Computed values

HSE12 predicts that PuZn₂ (Fd-3m, #227) has a volume per atom of 20 Å3/atom. Experiment gives it a volume of 19.47 Å³/atom (diffraction).
r²SCAN predicts that Ta₄IrAu₃Al₄ (Amm2, #38) (at p = 10 GPa) has a volume per atom of 15 Å3/atom.
r²SCAN gives Rb₃KCu₂As₂ (Pm, #6) a volume per atom of 30 Å3/atom.
SOGGA gives IrRe₃ (Pm-3m, #221) a volume per atom of 14 Å3/atom.
GGA-PBE gives Sr2Co2As3 (C2/m) a volume per atom of 22 Å3/atom.
SevenNet-l3i5 (machine-learned potential) gives Mg₂ScNbO₆ (Fm-3m, #225) a volume per atom of 13 Å3/atom.
PET-OMAD-S (machine-learned potential) gives Sn3Si6C (Imm2) a volume per atom of 21 Å3/atom.
SevenNet-0 (machine-learned potential) gives V₂MoPb (Ama2, #40) a volume per atom of 16 Å3/atom.
PET-OMAD-S+D3(BJ) (machine-learned potential) predicts that In3PAs2 (Imm2) (+0.8% biaxial strain in the (001) plane) has a volume per atom of 27 Å3/atom.
MACE-MPA-0 (machine-learned potential) predicts that PtCoCu₂Al₆ (P3m1, #156) has a volume per atom of 15 Å3/atom.
GGA-PBEsol predicts that MgZr₂Pt₉ (P4/mmm, #123) has a volume per atom of 16 Å3/atom.
PET-MAD-S 1.6 (machine-learned potential) gives AuCd₄ (I4/mmm, #139) a volume per atom of 20 Å3/atom.
r²SCAN predicts that Zr₆RuRh (I4/mmm, #139) (under biaxial strain of -2.4% in the (001) plane) has a volume per atom of 20 Å3/atom.
CHGNet 0.3.0+D3(BJ) (machine-learned potential) predicts that C₅H₁₀N₂O₆ (P2₁, #4) (at p = 4 GPa) (remark: doubtful: it relaxed to a cell whose proportions differ from the given one's by over 8%) has a volume per atom of 7 Å3/atom. In experiments on C5H10N2O6 (P21) at ambient pressure, the volume is 9.01 Å³/atom (80 K, diffraction).
PET-OMAD-S (machine-learned potential) gives SbAl₇As₈ (Pmm2, #25) a volume per atom of 24 Å3/atom.
MACE-MPA-0 (machine-learned potential) gives Ru4Ni5 (I4/mmm) a volume per atom of 12 Å3/atom.
r²SCAN+D3(BJ) predicts that ordered BBr₁.₅I₁.₅ (P-6, #174) (at p = 1 GPa) has a volume per atom of 32 Å3/atom.
r²SCAN+D3(BJ) predicts that C10H6P4O4 (Fmmm) has a volume per atom of 14 Å3/atom.
HSE predicts that Pb₂Ca₂SbBiSe (I4mm, #107) has a volume per atom of 34 Å3/atom.
GGA-PBEsol predicts that InN (under biaxial strain of +1.5% in the (0001) plane) has a volume per atom of 16 Å3/atom. Measurements on unstrained InN (P63mc) find a volume of 15.39 Å³/atom (diffraction).
r²SCAN+rVV10 gives ZrTa₂SnSe₈ (P2/m, #10) (+1% uniaxial deformation along [010]) a volume per atom of 25 Å3/atom.
r²SCAN+D3(BJ) gives SnF₄ (C2/c, #15) (remark: doubtful) a volume per atom of 11 Å3/atom. Experiment gives SnF4 (I4/mmm) a volume of 13.01 Å³/atom (diffraction).
r²SCAN predicts that Ga₂O₃ (P6₃/mmc, #194) has a volume per atom of 10 Å3/atom. Measurements on Ga2O3 (C2/m) find a volume of 10.44 Å³/atom (273 K, diffraction).
r²SCAN+D3(BJ) predicts that C₁₆F₈I₂ (P2₁/c, #14) (at p = 2 GPa) has a volume per atom of 13 Å3/atom. Measurements on C16F8I2 (P21/c) at ambient pressure find a volume of 15.33 Å³/atom (123 K, diffraction).
PET-MAD-S 1.6 (machine-learned potential) predicts that In5BN5P (Cm) has a volume per atom of 15 Å3/atom.
optPBE-vdW predicts that Ag₂MgSnSe₂Te₂ (C2, #5) has a volume per atom of 32 Å3/atom.
GGA-PBEsol gives ordered Ta₀.₅Nb₀.₅N (Pmm2, #25) (Pmm2 ordered phase, 25% dissimilar pairs) a volume per atom of 11 Å3/atom.
PET-MAD-S 1.6 (machine-learned potential) predicts that Ti₈SnGeN₄O₂ (Imm2, #44) (under biaxial strain of -2.4% in the (001) plane) has a volume per atom of 11 Å3/atom.
MACE-MPA-0 (machine-learned potential) gives C15 CaPt₂ a volume per atom of 19 Å3/atom.
GGA-PBEsol gives Sr₂ZrSnO₆ (P2₁/c, #14) a volume per atom of 13 Å3/atom.
WC gives Li₂BeSi (F-43m, #216) a volume per atom of 12 Å3/atom.
r²SCAN gives Ti₄RuFe₃ (I4/mmm, #139) (I4/mmm ordered phase, 42% dissimilar pairs) a volume per atom of 13 Å3/atom.